Simulation summary

crystal, symmetry, system, measured, theory, calculated smallest direct gap [eV]
In₂PAs, R3m, -, -, DFT-HSE06, 0.820
tetradymite-type Sb₂SeTe₂, R3̄m, "ultrathin sheet, 2-layer slab", "bulk Sb2SeTe2 (R-3m): band gap 0.34 eV (296 K, optical transmission)", r2SCAN+D3(BJ), 0.534
alpha-cristobalite-like CO₂(100) slab, -, film 6.1 angstroms in thickness, -, DFT-PBE, 5.057
rocksalt NaCl(001) slab, -, film 5.6 angstroms in thickness, bulk NaCl (Fm-3m): band gap 9.0 eV, HSE06@PBE, 6.378